TlSe-type InGaTe₂ [I4/mcm, #140], Ni_{Ga}, sublattice concentration 1/8
functional: B3PW91
largest spin moment on one atom: 0.949 μB

VO(001) slab [P4/nmm, #129], film thickness 4.5 Å
functional: PBEsol
remark: doubtful
largest spin moment on one atom: 1.660 μB

ZnBi2F12, O substituting for F (site 2 of 6) in a sheet, 2.78% O
functional: LDA
remark: doubtful: differences from other cells or methods may come from unequal k-meshes, smearings or other settings
largest spin moment on one atom: 0.536 μB

CaCuPtO₄ [Imma, #74]
functional: r2SCAN
largest spin moment on one atom: 0.615 μB
median energy of the optical transitions: 5.878 eV

Li₄MoO₅ [P1̄, #2], Br_{O} (site 2 of 5), sublattice concentration 1/20
functional: DD-PBE0
remark: doubtful: differences from other cells or methods may come from unequal k-meshes, smearings or other settings
largest spin moment on one atom: 0.564 μB

K₂VBr₆(111) slab [Fm3̄m, #225], film thickness 5.9 Å
functional: HSE06
largest spin moment on one atom: 1.087 μB

GdBiO₄ [C2/c, #15]
functional: r2SCAN
largest spin moment on one atom: 6.924 μB

Ru₈Al₁₅Sb [C2, #5]
functional: r2SCAN
remark: doubtful: the moment doesn't fit the electron count, so bands are partly filled on this k-mesh
largest spin moment on one atom: 0.299 μB

hexagonal U₃O₈
functional: PBEsol
largest spin moment on one atom: 0.565 μB

TlCdZrF₇ [Cmcm, #63], V_{F}⁰ (site 4 of 4), supercell size: 40 atoms
functional: r2SCAN
remark: doubtful: a label or description may not fit the structure that was computed
largest spin moment on one atom: 0.144 μB

MoBr₃ [Pmmn, #59]
functional: LDA
largest spin moment on one atom: 1.687 μB

GeCu2O4 [Fddd]
functional: PBEsol+U
largest spin moment on one atom: 0.694 μB
experimental value: GeCu2O4 (I41/amd): ordered moment 0.89 μB (for Cu, 2 K, neutron powder diffraction)

TiTaMnIr(110) slab [F4̄3m, #216], film thickness 4.3 Å
functional: PBEsol
remark: doubtful
largest spin moment on one atom: 0.000 μB

Mo₃VSe₈ [P6̄m2, #187]
functional: r2SCAN+rVV10
largest spin moment on one atom: 1.090 μB

Sr3ZrFe2O9 [P-3m1]
functional: HSE06
largest spin moment on one atom: 3.625 μB

NaCa3RuO6 [R-3c]
functional: r2SCAN+rVV10
remark: not the ground state
largest spin moment on one atom: 1.745 μB